First-principles data

orthorhombic As1 Bi1 S3 [No. 62] by hybrid DFT (HSE06) -> calculated band gap 1.5 eV
layered monoclinic germanium disulfide by hybrid DFT (HSE06) -> calculated band gap 3.5 eV; vs observed: GeS2 (amorphous): optical gap = 3.07 eV
monoclinic O4 Pb1 Zr1 [No. 4] by hybrid DFT (HSE06) -> calculated band gap 2.7 eV
cubic Ca26 F54 Mg1 [No. 225] by hybrid DFT (HSE06) -> calculated band gap 9.4 eV
triclinic lithium tantalate (LiTaO3) [No. 2], spin polarization neglected by r2SCANh -> calculated band gap 4.7 eV; vs observed: LiTaO3 (R3c): band gap = 4.8 eV
tetragonal Ag2 Ga1 In1 S4 [No. 82], start: HSE06 by GW (G0W0 from HSE06) -> calculated band gap 2.2 eV
tetragonal Mg2 S1 Se1 [No. 115] by r2SCANh -> calculated band gap 4.0 eV
monoclinic Pb2 Se4 Si1 [No. 14] by hybrid DFT (HSE06) -> calculated band gap 2.2 eV
orthorhombic N2 Nb3 [No. 71] by hybrid DFT (HSE06) -> calculated band gap 0.0 eV
rhombohedral indium gallium zinc oxide (ZnInGaO4) [No. 160] by G0W0 with spin-orbit coupling -> calculated band gap 3.5 eV; vs observed: ZnInGaO4 (phase not stated): band gap = 3.4 eV
Gd2S3-type Sc2O3 [Pnma] by hybrid DFT (HSE06) -> calculated band gap 4.0 eV; vs observed: Sc2O3 (Ia-3): band gap = 6.3 eV
olivine magnesium orthosilicate by DD-r2SCANH -> calculated band gap 9.0 eV; vs observed: band gap = 7.8 eV (forsterite)
orthorhombic Pt1 Sb1 Si1 [No. 61] by G0W0 with spin-orbit coupling -> calculated band gap 0.4 eV
rhombohedral Ba3 Ni1 O4 [No. 167] by HSEsol -> calculated band gap 3.5 eV
cubic barium zirconate [No. 221] by DD-r2SCANH with spin-orbit coupling -> calculated band gap 5.6 eV; vs observed: band gap = 5.3 eV (cubic perovskite)
Y3Sn6N11 [P4bm] by hybrid DFT (HSE06) -> calculated band gap 2.0 eV
HfGeTe3 [Pnma] by hybrid DFT (HSE06) -> calculated band gap 0.6 eV
tetragonal Cd4 Mg7 Pb1 S16 Zn4 [No. 82] by r2SCANh -> calculated band gap 2.0 eV
Hg2NpO4 [P21/c] by hybrid DFT (HSE06) -> calculated band gap 3.0 eV
Nb2Tc [I4/mmm] by DFT (r2SCAN) -> calculated band gap 0.0 eV
orthorhombic Ba1 Bi2 O5 [No. 63] by hybrid DFT (HSE06) -> calculated band gap 0.0 eV
monoclinic Bi1 S6 Y3 [No. 4] by DFT (r2SCAN) -> calculated band gap 2.2 eV
cubic niobium iron antimonide (NbFeSb) [No. 216] by r2SCANh -> calculated band gap 1.3 eV; vs observed: band gap = 0.41 eV (room-temperature FTIR reflectance)
orthorhombic Cd3 S4 Zn1 [No. 31] by hybrid DFT (HSE06) -> calculated band gap 2.4 eV